DFT results

Formula, Space group, Case, Functional, Remark, Result, experimental value
MoSe2 (molybdenum selenide), -, "2D sheet, ε_yy = +2.4%, other strain components zero, y in-plane and ⊥ shortest lattice vector", HSE03, -, calculated E_g^dir 1.747 eV, -
ordered In0.5Ga0.5P, P3m1, -, r²SCAN, -, V/N 23 Å³ per atom, -
omega-phase Ti, -, -, revPBE, -, V/N 18 Å³ per atom, Ti (P63/mmc): volume 17.64 Å³/atom (diffraction)
Pb2ZrTiO6 (lead zirconium titanium oxide), P4mm, -, HSE06, -, calculated E_g^dir 3.951 eV, -
ordered MnGa0.6Al0.4, C2/m, FM, PBE, -, density of states N(E) averaged over approximately E_F ± 0.4 eV 0.547 states/eV per atom; degree of spin polarisation around E_F -34.70 %; largest local magnetic moment (spin contribution) 2.496 μ_B, -
Mo6InSe8 Chevrel phase, -, "(0001) biaxial strain, ε = -1%", GFN1-xTB (tight binding), -, density of states N(E) averaged over approximately E_F ± 0.4 eV 0.728 states/eV per atom; E_strain 1.113 meV atom⁻¹; average in-plane stress (tensile positive) -1.395 GPa, -
Nb2CrN3, P-6m2, -, PET-OMat-S (machine-learned potential), -, V/N 10 Å³ per atom, -
VB2 (vanadium boride), P63/mmc, -, r2SCAN+rVV10, -, "stiffness matrix element C33 627.4 GPa; stiffness matrix element C44 252.8 GPa; Poisson's ratio ν_H in the Hill approximation 0.158; speed of sound (longitudinal, polycrystalline) 11.15 km s⁻¹; v_t (polycrystal) 7.102 km s⁻¹; elastic-constant Debye temperature T_D 1150 K", "VB2 (P6/mmm): Debye temperature 693 K (calorimetric, low-temperature heat capacity)"
TaP (tantalum phosphide), I41md, constrained to the TaAs lattice, PET-MAD-S 1.6 (machine-learned potential), -, bulk modulus K 158 GPa, unstrained TaP (I41md): bulk modulus 225 GPa (synchrotron XRD in a diamond anvil cell)
Nd-Mn-Fe-Zn compound NdMn2Fe2Zn2, Pmn21, -, PBE, 4f levels left out, "calculated band gap on the k-point mesh, which may exceed the true gap (0 if below 0.1 eV) 0.00 eV", -
Sc2SnSiO7, Cm, -, PBEsol, -, D_calc 4.090 g/cm3; nearest-neighbor distance averaged over all atoms 1.823 Å; a-axis length 6.486 Å; b-axis lattice constant 8.738 Å; c-axis lattice parameter 5.103 Å; lattice angle β of the conventional cell 101.8 deg, -
Ta2O5 (tantalum oxide), Cmmm, "under uniaxial strain of +2% in the [010] direction, other dimensions fixed", PBE0+D3(BJ), -, calculated energy band gap 4.4 eV, "unstrained Ta2O5 (Amm2): band gap 4.0 eV (powder, diffuse reflectance)"
zinc-blende GaN, -, +1.5% [111] uniaxial strain, PBE, -, static k value 11, "unstrained GaN (zincblende, F-43m): static permittivity 9.3"
Pt4S3Se5, P3m1, P3m1 order with 25% unlike pairs, optB88-vdW, doubtful: it includes the strain energy of another functional's geometry, formation energy from the elements -0.4 eV atom⁻¹, -
Ni4TiSiO8, F-43m, -0.8% [001] uniaxial strain, PBEsol, -, calculated energy band gap 0.8 eV, -
MgZnGeO4, Imma, -2% uniaxial strain along [100], AM05, -, calculated energy band gap 1.9 eV, -
Cs3Sb2I9, P-3m1, -, SevenNet-l3i5 (machine-learned potential), -, V/N 50 Å³ per atom, volume 46.04 Å³/atom (diffraction)
La2YLuO6 (lanthanum yttrium lutetium oxide), Pm, -, PBE, -, minimum first-shell coordination distance d_min of La 2.337 Å; first-shell La bond distance (max.) 2.735 Å, -
tetragonal BaTiO3, -, -1% [100] uniaxial strain, HSE06, -, calculated energy band gap 3.3 eV, "unstrained BaTiO3 (tetragonal, P4mm): band gap 3.3 eV"
Cu-Co compound CuCo, P-3m1, -, PBEsol, doubtful: it includes the strain energy of another functional's geometry, formation energy from the elements 0.1 eV atom⁻¹, -
ScZnInO4, R3m, -, PBE, -, calculated energy band gap 1.9 eV, -
HfZr3WC5, R3m, -3% uniaxial strain along [11-20], PET-OMAD-S (machine-learned potential), -, E_strain 13.81 meV atom⁻¹; longitudinal stress in uniaxial tension (+) or compression (−) -12.53 GPa, -
NaLiFe2F6 (sodium lithium iron fluoride), Amm2, -0.5% [100] uniaxial strain, PBEsol, -, magnetic moment 0.8 μB/atom, -
HfZrTa2O8 (hafnium zirconium tantalum oxide), P-4m2, -, PBE, doubtful, density of states N(E) averaged over approximately E_F ± 0.4 eV 0.550 states/eV per atom, -
B3N2P, Amm2, -, PBE+D4, -, m_e* 0.19 m₀, -
ZrPtSe2Te2, -, 2D sheet, PBEsol, -, formation energy from the elements -0.7 eV atom⁻¹, -
InGa2AlO6 (indium gallium aluminum oxide), Cm, -, PBEsol, -, D_calc 5.501 g/cm3; nearest-neighbor distance averaged over all atoms 1.874 Å; a-axis length 10.94 Å; b-axis lattice constant 3.271 Å; c-axis lattice parameter 6.683 Å; lattice angle β of the conventional cell 107.7 deg, -
Ti-Pt-Al compound TiPtAl2, Pmc21, -, vdW-DF-C09, doubtful: it includes the strain energy of another functional's geometry, formation energy from the elements -0.6 eV atom⁻¹, -
PtIr3GeSi3, Pm, -, PBEsol, -, minimum first-shell coordination distance d_min of Si 2.393 Å; first-shell Si bond distance (max.) 2.840 Å, -
NbVSiGe, Pmmm, -, PET-MAD-S 1.6 (machine-learned potential), -, V/N 15 Å³ per atom, -
MnFe2Co4Ni5, Pmm2, +1.6% biaxial strain in the (001) plane, MEAM (force field), -, V/N 11 Å³ per atom, -
ZrPtGe (zirconium platinum germanide), F-43m, -, PET-MAD-S 1.6 (machine-learned potential), -, bulk modulus K 143 GPa, -